With DFT-HSE06, we obtain for TiTa2Te4 [C2/m] a computed band gap of 0.00 eV.

With DFT-HSE06, we obtain for RuSi₄P₄ [P1, triclinic] a computed band gap of 2.24 eV. When RuSi4P4 (P1) is measured, the band gap is 1.9 eV (powder, diffuse reflectance).